orthorhombic WGeO$_4$ in Pmn2$_1$ was studied in GGA-PBE, where its crystal density equals 8.353 g cm⁻³, its average nearest-neighbor distance equals 1.912 angstrom, its unit-cell parameter a equals 2.814 angstrom, its b equals 9.511 angstrom, its length of lattice vector c equals 4.760 angstrom and its average of the 6 shortest interatomic distances from the W site equals 2.038 angstrom.

huebnerite MnWO₄ (under biaxial strain of +3% in the (100) plane) was studied in GGA-PBEsol, where its electron effective mass equals 1.67 m0.

La2LuAl3O9 in Cmmm (at 1.5 GPa) was studied in LAK, where its electron effective mass equals 0.53 m0.

Within r²SCAN, rhombohedral SnGeSe$_2$ in R$\bar{3}$m (uniaxially strained by +3.6% along [11$\bar{2}$0]) is found to have a V/N of 25.1 Å^3/atom.

A nanosheet of Ge$_2$SeTe (uniaxially strained in-plane by +2%, normal to a shortest lattice vector, remaining dimensions unchanged) was studied in rev-vdW-DF2, where its E$_{vac}$ − E$_{VBM}$ equals 4.55 eV.

monoclinic MgSr$_2$B$_2$O$_6$ in C2/m was studied in HSE06+D3(BJ), where its calculated min. direct gap equals 6.571 eV. In the lab, it shows an optical gap of 7.21 eV (single crystal, UV cut-off edge in transmission).

trigonal Al$_3$PAsSb in P3m1 was studied in GGA-PBEsol, where its electron effective mass equals 0.33 m0.

Within GGA-PBEsol, thortveitite-type Sc$_2$Si$_2$O$_7$ (+2% (001) biaxial strain) is found to have a ΔE vs. the undeformed cell of 6.193 meV per atom and a mean in-plane stress (negative in compression) of 4.474 GPa.

hexagonal MoW$_2$NbS$_8$ in P$\bar{6}$m2 was studied in GGA-PBEsol, where its DOS within ~0.4 eV of E$_F$ equals 0.188 states/eV per atom.

Within GFN1-xTB (tight binding), orthorhombic SnGe$_9$ in Imm2 is found to have a DOS within ~0.2 eV of E$_F$ of 0.033 states/eV per atom.

A nanosheet of BiSbSe$_2$Te (both in-plane lattice constants changed by +2%) was studied in LDA, where its electron affinity χ equals 5.10 eV.

Within RPBE, NiF2 in P42/mnm (on the lattice of VF2) is found to have a net spin moment of 0.67 μB per atom.